First-principles data

Compound; Symmetry; Case; Functional; Remark; Volume [Å³ per atom]; measured
ordered Hg₀.₅Zn₀.₅S; P3m1, No. 156; +2% equibiaxial strain in (112̄0); DFT-PBEsol; -; 22.6; -
intermetallic Nb₃W₃Al₂; R32, No. 155; -; DFT-PBEsol; -; 16.0; -
ordered Cd₀.₈Hg₀.₂Se; P3m1, No. 156; +1.2% equibiaxial strain in (0001); Stillinger-Weber (force field); -; 28.2; -
LiZn3B; P6/mmm; at 9 GPa; MACE-MPA-0 (machine-learned potential); -; 12.7; -
InGaN2; P-4m2; +0.5% biaxial strain in the (001) plane; r²SCAN+D4; -; 13.3; -
Ta2NbN3; P-6; -1.2% biaxial strain in the (0001) plane; DFT-PBE; -; 11.4; -
ordered Al₀.₇₅In₀.₂₅P; P4̄3m, No. 215; -; SCAN; -; 21.6; -
intermetallic MnFe₂Pd₄Ni₅; Pmm2, No. 25; -2% equibiaxial strain in (001); PET-OMat-S (machine-learned potential); -; 12.5; -
zinc gallium aluminum oxide ZnGaAlO₄; Imma, No. 74; -; MACE-MPA-0+D3(BJ) (machine-learned potential); -; 10.1; -
barium tungsten antimonide BaWSb₂; I4/mmm, No. 139; -; SevenNet-l3i5 (machine-learned potential); -; 30.8; -
Ag3AsSe3; R3c; +1% biaxial strain in the (0001) plane; PET-OMAD-S (machine-learned potential); -; 22.4; unstrained Ag3AsSe3 (R3c): volume = 23.06 Å³/atom (diffraction)
copper oxide CuO₂; Cmcm, No. 63; at 20 GPa; PBE+D3(BJ); -; 8.3; CuO2 (Fmmm) at ambient pressure: volume = 18.93 Å³/atom (diffraction)
ordered ZnS₀.₆Se₀.₄; R3m, No. 160; -; DFT-PBEsol; -; 20.5; -
Sr₂CP₂Cl₂; C2/m, No. 12; -2% equibiaxial strain in (001); DFT-PBE; -; 27.2; -
Rb; Fm3̄m, No. 225; -; DFT-PBEsol; -; 86.7; Rb (Im-3m): volume = 88.14 Å³/atom (77 K, diffraction)
intermetallic TaMoCo₆; P6̄m2, No. 187; -; EAM (force field); -; 12.1; -
vanadium chromium aluminum oxide VCr₂AlO₆; R3, No. 146; +1% equibiaxial strain in (0001); SevenNet-0+D3(BJ) (machine-learned potential); not the ground state; 10.0; -
hexagonal NiTe; -; -; PW91; -; 18.5; volume = 18.15 Å³/atom (diffraction)
indium aluminum phosphide InAl₂P₃; P3m1, No. 156; -; DFT-r2SCAN; -; 22.1; -
aluminum antimonide AlSb; -; -; DFT-PBE; -; 30.1; volume = 28.86 Å³/atom (diffraction)
Ba2SnTiO6; P4/mmm; at 2 GPa; PET-MAD-S 1.6+D3(BJ) (machine-learned potential); -; 13.2; -
CuPt-ordered InAs₀.₅Sb₀.₅; -; -; PET-OMat-S (machine-learned potential); -; 33.1; -
barium zirconium niobium oxide Ba₂ZrNbO₆; P4/mmm, No. 123; -; MACE-MPA-0 (machine-learned potential); -; 14.9; -
ordered MoS₀.₂₅Se₁.₇₅; Pm, No. 6; -; CHGNet 0.3.0+D3(BJ) (machine-learned potential); -; 19.5; -
Si₃C₂; R3m, No. 160; -; DFT (LDA); -; 11.7; -
SnGeSe2; Pm; -; DFT-PBEsol; -; 24.8; -
ordered CdSe₀.₅Te₀.₅; R3̄m, No. 166; -; DFT-r2SCAN; -; 25.5; -
Nb2CuAl; Pmmm; -1% biaxial strain in the (001) plane; WC; -; 15.4; -
GaIn₄As₃N₈; P3m1, No. 156; -; DFT-PBEsol; -; 14.5; -
rutile HfO₂; -; -; SevenNet-l3i5+D3(BJ) (machine-learned potential); -; 12.6; HfO2 (P21/c): volume = 11.53 Å³/atom (diffraction)
Si2CGe; P3m1; +1% biaxial strain in the (0001) plane; GFN1-xTB (tight binding); -; 17.8; -
GaAlP2; P3m1; -1% uniaxial strain along [1-100]; PET-OMAD-S (machine-learned potential); -; 20.2; -